CeWFeB6 in Imm2, no spin
functional: r²SCAN
volume: 9.7 Å³ per atom

PaBa₂P₃ in C2/m
functional: r2SCAN+rVV10
volume: 29.7 Å³ per atom

Cd₃BaK₂ in P6₃/mmc
functional: r²SCAN
volume: 38.6 Å³ per atom

MnAcGe in I4₁md
functional: r²SCAN
volume: 26.0 Å³ per atom

La4O4Br3Cl in Amm2
functional: HSE
volume: 21.4 Å³ per atom

ZrNi4As2 in P42/mnm
functional: GGA-PBE
volume: 13.5 Å³ per atom

NiTi₂Si₆ in Cmmm
functional: r²SCAN
volume: 13.8 Å³ per atom

MnCoPtGe in F-43m
functional: r²SCAN
volume: 13.7 Å³ per atom

ZnTe in P6₃/mmc
functional: GGA-PBE
volume: 24.2 Å³ per atom
experimental value: ZnTe (F-43m): volume 28.22 Å³/atom (diffraction)

Cu3Mn2Cl10 in C2/m
functional: r²SCAN
volume: 20.6 Å³ per atom

AlInTe₃ in Cm
functional: r²SCAN
volume: 39.8 Å³ per atom

spinel Cr₂CdO₄ in Fd3̄m
functional: r2SCAN+U
volume: 11.5 Å³ per atom
experimental value: volume 11.34 Å³/atom (diffraction)

FeMn₂Cl₆ in C2/m
functional: r2SCAN+U
volume: 23.8 Å³ per atom

Rb3LiS2 in Ibam
functional: r²SCAN
volume: 35.8 Å³ per atom

LiMnBO3 in P-6
functional: r2SCAN+U
volume: 10.1 Å³ per atom
experimental value: volume 10.11 Å³/atom (diffraction)

Ru₃CoCa₂B₄ in P4̄m2
functional: r²SCAN
volume: 14.8 Å³ per atom

SnMn₃Ca₃Ge₂ in P4/nmm
functional: r2SCAN+rVV10
volume: 22.3 Å³ per atom

NbRhO₄ in I4₁md
functional: GGA-PBE
volume: 11.4 Å³ per atom

AlHgBa₂Si₂ in P6̄m2
functional: r²SCAN
volume: 28.7 Å³ per atom

CuRhEuP₂ in P4/nmm
functional: r²SCAN
volume: 16.8 Å³ per atom

ReGdCaO₆ in C222
functional: r²SCAN
volume: 14.5 Å³ per atom

SnPt₂Lu in P6₃/mmc
functional: GGA-PBE
volume: 20.0 Å³ per atom

KCdAlAs2 in I-4m2
functional: r²SCAN
volume: 26.0 Å³ per atom

Au₃Pd₇Ac₂ in R3m, non-spin-polarized
functional: r2SCAN+rVV10
volume: 19.0 Å³ per atom